{"compound": "C4H10N2O4", "space_group": "Pccn, #56", "system": "(010) in-plane biaxial strain of +2%, no out-of-plane cell relaxation", "method": "HISS", "computed smallest direct gap [eV]": 7.920}
{"compound": "Mg4ZnS5", "space_group": "R3m, #160", "method": "sX-LDA", "computed smallest direct gap [eV]": 3.500}
{"compound": "Ga2Si2O7", "space_group": "C2/m", "method": "DFT (PBEsol)", "computed smallest direct gap [eV]": 3.651}
{"compound": "Ac2SeH4", "space_group": "R-3m, #166", "system": "in the Ac2SH4 lattice", "method": "DFT (PBEsol)", "computed smallest direct gap [eV]": 2.410}
{"compound": "YAuOSe", "space_group": "Cmme, #67", "method": "r2SCANh", "computed smallest direct gap [eV]": 1.331}
{"compound": "GaBN2", "space_group": "P3m1", "system": "-2% biaxial strain in the (0001) plane", "method": "DFT (PBEsol)", "computed smallest direct gap [eV]": 3.100}
{"compound": "hafnium trisulphide", "space_group": "Cmcm, #63", "expt.": "HfS3 (monoclinic ZrSe3-type, P21/m): smallest direct gap 2.3 eV (nanostructure, UV-vis-NIR absorption)", "method": "HSE06+D3(BJ)", "computed smallest direct gap [eV]": 1.771}
{"compound": "Cu2CrSe4", "space_group": "I-42m, #121", "system": "-1% [001] uniaxial strain", "method": "SCAN+rVV10", "computed smallest direct gap [eV]": 0.489}
{"compound": "NaBrI6", "space_group": "R-3m, #166", "method": "DFT (PBEsol)", "computed smallest direct gap [eV]": 1.148}
{"compound": "Al4SnSiTe2", "space_group": "I-4", "system": "+2% biaxial strain in the (001) plane, other dimensions held", "method": "SOGGA11-X", "computed smallest direct gap [eV]": 3.140}
{"compound": "Al2SeSCl2", "space_group": "Pm, #6", "system": "-1.2% [010] uniaxial strain", "method": "TASK", "computed smallest direct gap [eV]": 5.305}
{"compound": "SnS2O8", "space_group": "C2/m, #12", "system": "pressurized to 2 GPa", "method": "HSE06 hybrid DFT", "computed smallest direct gap [eV]": 4.835, "hole mass (harmonic mean over directions) [m_e]": 4.039}
{"compound": "La2Zr2O7", "space_group": "Fd-3m", "method": "DFT-LDA", "computed smallest direct gap [eV]": 3.967}
{"compound": "Ge4SSe3", "space_group": "Pm, #6", "system": "-2% [010] uniaxial strain", "method": "GW (G0W0@PBE)", "computed smallest direct gap [eV]": 1.181}
{"compound": "Sb2S3", "space_group": "P21/m", "expt.": "Sb2S3 (Pnma): smallest direct gap 1.72 eV (single crystal, optical absorption)", "method": "HSE06+D3(BJ)", "computed smallest direct gap [eV]": 1.539, "hole mass (harmonic mean over directions) [m_e]": 0.245, "median energy of the optical transitions [eV]": 3.472}
{"compound": "CsB3S5", "space_group": "P1, #1", "method": "HSE06 hybrid DFT", "computed smallest direct gap [eV]": 3.576}
{"compound": "Cu2TiTe3", "space_group": "P21/m", "system": "on the lattice of Cu2ZrTe3", "method": "HSE06+D3(BJ)", "computed smallest direct gap [eV]": 0.644}
{"compound": "C2H8MgN2O4S2", "space_group": "P21/c, #14", "system": "pressurized to 8 GPa", "method": "r2SCAN50", "computed smallest direct gap [eV]": 7.809}
{"compound": "BaSr3Zr4O12", "space_group": "P-42m, #111", "method": "rev-vdW-DF2", "computed smallest direct gap [eV]": 3.637}
{"compound": "Sr2Pb3O8", "space_group": "C2/m, #12", "method": "GW (G0W0@PBEsol)", "computed smallest direct gap [eV]": 2.532}
{"compound": "C12H8AgN5O3", "space_group": "C2, #5", "system": "pressurized to 4.5 GPa", "method": "HSE06+D3(BJ)", "computed smallest direct gap [eV]": 2.928}
{"compound": "MgCd3O4", "space_group": "Pmmm", "system": "+3% biaxial strain in the (001) plane", "method": "HSE06 hybrid DFT", "computed smallest direct gap [eV]": 1.218, "mean in-plane stress, positive in tension [GPa]": 6.809}
{"compound": "GaBAs2", "space_group": "Cm", "method": "HSE06@PBE", "computed smallest direct gap [eV]": 1.008}
{"compound": "titanium orthosilicate", "space_group": "F-43m, #216", "method": "DSH", "computed smallest direct gap [eV]": 9.452}